DFT results

vdW-DF2 run on Au₂AgZn (P4mm) finished: formation energy = -0.06 eV/atom
SG4 run on SrNiSeO6 (P312) finished: calculated direct band gap = 1.139 eV
r²SCAN run on K₃AlP₂ (Ibam) finished: average volume per atom = 28.9 Å³ per atom; vs measured: K3AlP2 (P-1): volume = 29.67 Å³/atom (diffraction)
HSE06 run on RhCu2Ga (P4/mmm) finished: D(E) averaged from about 0.2 eV below to about 0.2 eV above E_F = 0.165 states/eV per atom, ⟨v_F⟩ = 8.601 10⁵ m/s
GGA-PBEsol run on La2Zn3 (P-3m1), on the lattice of Sr2Zn3 finished: basal-plane resistivity due to electron-phonon scattering at 300 K = 70.40 μΩ·cm, phonon resistivity ρ_ph parallel to c at T = 300 K = 210.3 μΩ·cm, EPC constant λ = 0.664, electronic mean free path ℓ at 300 K = 2.345 nm
HSE06 run on La₂AlZn (Cmmm) finished: calculated band gap = 0.00 eV
r²SCAN run on CsSiSe₃ (P1̄) finished: calculated direct band gap = 1.889 eV
PET-OMat-S (machine-learned potential) run on Ge₃Si₂C (P3m1), +1.6% (112̄0) biaxial strain finished: E_strain = 5.317 meV atom⁻¹, half-trace of the in-plane stress tensor (compression negative) = 2.791 GPa
GGA-PBEsol run on ordered PbSi₀.₂₅Ge₀.₇₅ (R3m) finished: average volume per atom = 29.4 Å³ per atom
HSE06 run on Cr4Te3Se5 (R3) (remark: doubtful) finished: ΔE_mix vs. Pa3̄ CrSe₂ and Pa3̄ CrTe₂ = -7.712 meV atom⁻¹
HSE06 run on Rh₃Ga₂Al (P4/mmm), in the Co₃Ga₂Al lattice finished: lowest zone-center optical phonon frequency (negative if imaginary) = 140.2 cm⁻¹
SCAN+rVV10 run on ordered Sc₀.₇₅In₀.₂₅N (Pmmm), +2.4% (010) biaxial strain finished: E_strain = 14.45 meV atom⁻¹, half-trace of the in-plane stress tensor (compression negative) = 8.706 GPa
GGA-PBEsol run on Fe₂Ni₂Tl (R3̄m) finished: formation energy = 0.26 eV/atom
HSE06 run on CaCdAsH (P6₃mc), +1.5% uniaxial strain parallel to [112̄0] finished: calculated direct band gap = 1.822 eV, E_strain = 1.149 meV atom⁻¹, uniaxial stress (+ tensile, − compressive) = 1.225 GPa
PET-OMat-S (machine-learned potential) run on PdNi₂Ge₄ (R3̄m), +3% (0001) biaxial strain finished: lowest zone-center optical phonon frequency (negative if imaginary) = 64.72 cm⁻¹
RPA@r2SCAN run on NiNbAl2 (P4/mmm) finished: formation energy = -0.42 eV/atom